Calculated properties

formula; space group; system; functional; remark; result; experimental value
CdO₂Zn; P4̄m2, #115; -; PBEsol0; -; calculated band gap Eg 2.04 eV; -
C₃NbTaTi; I4mm, #107; under biaxial strain of +1.6% in the (001) plane; RPBE; -; cell volume per atom 11.4 Å3/atom; -
HfS₄Sn; -; free-standing 2D crystal, at the lattice parameters of HfSnSe₄; optB88-vdW; -; ionization potential (IP) 7.03 eV; -
F₆FeRbRh; Imma, #74; -; r2SCAN meta-GGA; -; total magnetic moment per atom 0.00 Bohr magnetons per atom; -
zinc-blende scandium mononitride; -; -; r2SCAN meta-GGA; -; cell volume per atom 14.5 Å3/atom; ScN (Fm-3m): volume = 10.94 Å³/atom (diffraction)
indium orthoniobate (InNbO₄); P4̄m2, #115; -; PET-MAD-S 1.6 (machine-learned potential); -; cell volume per atom 11.3 Å3/atom; InNbO4 (P2/c): volume = 11.96 Å³/atom (diffraction)
Hf₂N₂S; P6₃/mmc, #194; -; DFT (PBEsol); doubtful; formation energy from the elements -1.85 eV atom⁻¹; -
NiSbSi; Pbca, #61; -; DFT (PBE); -; total magnetic moment per atom 0.00 Bohr magnetons per atom; -